Computed values

## ruthenium cobalt nickel silicide RuCoNiSi$_{6}$ in P3m1
MACE-MPA-0 (machine-learned potential) results
c$_{44}$: 41.76 GPa

## SiGeO4 in I-4m2
MACE-MPA-0 (machine-learned potential) results
c$_{44}$: 109.2 GPa
Voigt-Reuss-Hill Poisson ratio ν$_{VRH}$: 0.253
polycrystalline P-wave velocity: 8.307 km/s
speed of sound (shear waves, polycrystal): 4.779 km/s
θ$_{D}$ from the mean sound velocity: 737.9 K

## mercury zinc sulfide HgZn$_{4}$S$_{5}$ in R3m
Stillinger-Weber (force field) results
c$_{44}$: 21.06 GPa

## Ge4S7Se in R3m
PET-OMAD-S (machine-learned potential) results
c$_{44}$: 32.10 GPa

## Zn2SnGeO6 in R3
rigid-ion Morse (force field) results
c$_{44}$: 105.8 GPa

## magnesium zinc tin oxide MgZnSn$_{2}$O$_{6}$ in R3
MACE-MPA-0 (machine-learned potential) results
c$_{44}$: 75.54 GPa
Voigt-Reuss-Hill Poisson ratio ν$_{VRH}$: 0.297
polycrystalline P-wave velocity: 6.693 km/s
speed of sound (shear waves, polycrystal): 3.597 km/s
θ$_{D}$ from the mean sound velocity: 528.0 K

## manganese magnesium fluoride Mn$_{2}$MgF$_{6}$ in P$\bar{3}$m1
SevenNet-0 (machine-learned potential) results
remark: not the ground state
c$_{44}$: 50.71 GPa
Voigt-Reuss-Hill Poisson ratio ν$_{VRH}$: 0.397
polycrystalline P-wave velocity: 5.569 km/s
speed of sound (shear waves, polycrystal): 2.302 km/s
θ$_{D}$ from the mean sound velocity: 344.0 K

## Ta3Ti2C5 in I4/mmm
PET-MAD-S 1.6 (machine-learned potential) results
c$_{44}$: 122.3 GPa
Voigt-Reuss-Hill Poisson ratio ν$_{VRH}$: 0.229
polycrystalline P-wave velocity: 6.578 km/s
speed of sound (shear waves, polycrystal): 3.901 km/s
θ$_{D}$ from the mean sound velocity: 582.5 K

## Zn$_{5}$S$_{3}$SeTe in R3m
Stillinger-Weber (force field) results
c$_{44}$: 29.21 GPa
Voigt-Reuss-Hill Poisson ratio ν$_{VRH}$: 0.336
polycrystalline P-wave velocity: 5.615 km/s
speed of sound (shear waves, polycrystal): 2.789 km/s
θ$_{D}$ from the mean sound velocity: 330.5 K

## WMoAgAl5 in P4/mmm
EAM (force field) results
c$_{44}$: 29.35 GPa
Voigt-Reuss-Hill Poisson ratio ν$_{VRH}$: 0.333
polycrystalline P-wave velocity: 3.897 km/s
speed of sound (shear waves, polycrystal): 1.951 km/s
θ$_{D}$ from the mean sound velocity: 253.2 K

## AuInSe2 in P3m1
MACE-MPA-0 (machine-learned potential) results
c$_{44}$: 0.66 GPa
Voigt-Reuss-Hill Poisson ratio ν$_{VRH}$: 0.428

## niobium telluride NbTe$_{4}$ in P4/mcc
MACE-MPA-0 (machine-learned potential) results
c$_{44}$: 23.23 GPa
Voigt-Reuss-Hill Poisson ratio ν$_{VRH}$: 0.252
polycrystalline P-wave velocity: 3.381 km/s
speed of sound (shear waves, polycrystal): 1.948 km/s
θ$_{D}$ from the mean sound velocity: 208.5 K

## strontium barium fluoride SrBaF$_{4}$ in P4/mmm
PET-MAD-S 1.6 (machine-learned potential) results
c$_{44}$: 32.20 GPa
Voigt-Reuss-Hill Poisson ratio ν$_{VRH}$: 0.289
polycrystalline P-wave velocity: 4.840 km/s
speed of sound (shear waves, polycrystal): 2.636 km/s
θ$_{D}$ from the mean sound velocity: 334.3 K

## cesium gold bismuth iodide Cs$_{2}$AuBiI$_{6}$ in P4/mmm
MACE-MPA-0 (machine-learned potential) results
c$_{44}$: 5.24 GPa

## wurtzite AlN in P63mc
PET-OMAD-S (machine-learned potential) results
c$_{44}$: 104.1 GPa
Voigt-Reuss-Hill Poisson ratio ν$_{VRH}$: 0.248
calculated Vickers hardness (empirical relation): 17.67 GPa
polycrystalline P-wave velocity: 10.36 km/s
speed of sound (shear waves, polycrystal): 6.000 km/s
θ$_{D}$ from the mean sound velocity: 906.3 K
measured: C44 118 GPa, Poisson's ratio 0.24 (ceramic, 298 K, hot-pressed), microindentation hardness 12 GPa (hexagonal), longitudinal speed of sound 10800 m/s, transverse speed of sound 6360 m/s, Debye temperature 1150 K (298 K)

## B2 RhAl
r²SCAN+rVV10 results
c$_{44}$: 125.5 GPa
Voigt-Reuss-Hill Poisson ratio ν$_{VRH}$: 0.287
polycrystalline P-wave velocity: 6.657 km/s
speed of sound (shear waves, polycrystal): 3.638 km/s
θ$_{D}$ from the mean sound velocity: 512.2 K

## MgZnSSe in P3m1
CHGNet 0.3.0+D3(BJ) (machine-learned potential) results
c$_{44}$: 6.84 GPa
Voigt-Reuss-Hill Poisson ratio ν$_{VRH}$: 0.414
polycrystalline P-wave velocity: 4.360 km/s
speed of sound (shear waves, polycrystal): 1.668 km/s
θ$_{D}$ from the mean sound velocity: 199.4 K

## Ga$_{3}$PSb$_{2}$ in I$\bar{4}$m2, cell parameters taken from Ga$_{3}$AsSb$_{2}$
PBEsol results
c$_{44}$: 41.99 GPa

## HgCdSeTe in R3m
RPBE results
remark: doubtful
c$_{44}$: 10.18 GPa
Voigt-Reuss-Hill Poisson ratio ν$_{VRH}$: 0.354
polycrystalline P-wave velocity: 2.903 km/s
speed of sound (shear waves, polycrystal): 1.380 km/s
θ$_{D}$ from the mean sound velocity: 141.3 K

## SnSiC2 in P3m1
PET-MAD-S 1.6 (machine-learned potential) results
c$_{44}$: 100.7 GPa

## Zn$_{6}$SSe$_{3}$Te$_{2}$ in P3m1
PET-OMat-S+D3(BJ) (machine-learned potential) results
c$_{44}$: 19.02 GPa
Voigt-Reuss-Hill Poisson ratio ν$_{VRH}$: 0.318
polycrystalline P-wave velocity: 4.132 km/s
speed of sound (shear waves, polycrystal): 2.133 km/s
θ$_{D}$ from the mean sound velocity: 246.7 K

## Al$_{2}$NP in R3m
PBE+D3 results
c$_{44}$: 54.76 GPa

## SnGeSSe in P3m1
SevenNet-l3i5 (machine-learned potential) results
c$_{44}$: 9.34 GPa
Voigt-Reuss-Hill Poisson ratio ν$_{VRH}$: 0.398
polycrystalline P-wave velocity: 2.890 km/s
speed of sound (shear waves, polycrystal): 1.191 km/s
θ$_{D}$ from the mean sound velocity: 134.6 K

## fluorite-type PtGa$_{2}$, cell parameters taken from PtAl$_{2}$
r2SCAN results
c$_{44}$: 29.28 GPa

## nickel oxide NiO in R$\bar{3}$m
PBEsol results
c$_{44}$: 104.5 GPa
largest on-site spin moment: 1.264 μB
Voigt-Reuss-Hill Poisson ratio ν$_{VRH}$: 0.345
polycrystalline P-wave velocity: 6.787 km/s
speed of sound (shear waves, polycrystal): 3.301 km/s
θ$_{D}$ from the mean sound velocity: 536.0 K
measured: ordered moment 1.8 μB (NaCl type, rhombohedrally distorted, for Ni), Poisson's ratio 0.28 (single crystal, 298 K, Voigt-Reuss-Hill average of measured pseudocubic elastic constants), longitudinal speed of sound 6.58 km/s (trigonal, single crystal, 296 K, Hill average from single-crystal constants, ultrasonic pulse), transverse speed of sound 3.651 km/s (trigonal, single crystal, 296 K, Hill average from single-crystal constants, ultrasonic pulse), Debye temperature 579.2 K (trigonal, single crystal, 296 K, from elastic constants, ultrasonic pulse)

## TaWRu6 in P4/mmm
PET-OMat-S (machine-learned potential) results
c$_{44}$: 179.9 GPa
Voigt-Reuss-Hill Poisson ratio ν$_{VRH}$: 0.289
polycrystalline P-wave velocity: 5.748 km/s
speed of sound (shear waves, polycrystal): 3.133 km/s
θ$_{D}$ from the mean sound velocity: 425.8 K

## Cs$_{2}$PbGeI$_{6}$ in Fm$\bar{3}$m
r2SCAN results
c$_{44}$: 6.30 GPa
Voigt-Reuss-Hill Poisson ratio ν$_{VRH}$: 0.275
polycrystalline P-wave velocity: 2.591 km/s
speed of sound (shear waves, polycrystal): 1.443 km/s
θ$_{D}$ from the mean sound velocity: 133.3 K

## intermetallic Co$_{2}$Au$_{3}$ in R$\bar{3}$m
MACE-MPA-0 (machine-learned potential) results
c$_{44}$: 39.91 GPa
Voigt-Reuss-Hill Poisson ratio ν$_{VRH}$: 0.379
polycrystalline P-wave velocity: 3.671 km/s
speed of sound (shear waves, polycrystal): 1.623 km/s
θ$_{D}$ from the mean sound velocity: 218.6 K

## LuH$_{2}$Cl in P6/mmm
PBE results
c$_{44}$: 7.72 GPa
Voigt-Reuss-Hill Poisson ratio ν$_{VRH}$: 0.295

## lead zinc selenide PbZnSe$_{2}$ in R$\bar{3}$m
LDA results
c$_{44}$: 7.18 GPa

## fcc Cu
optB88-vdW results
c$_{44}$: 72.49 GPa
measured: C44 75.4 GPa (cubic, single crystal, 298 K)

## NbSi$_{4}$C$_{5}$ in P3m1
PET-OMat-S (machine-learned potential) results
c$_{44}$: 59.51 GPa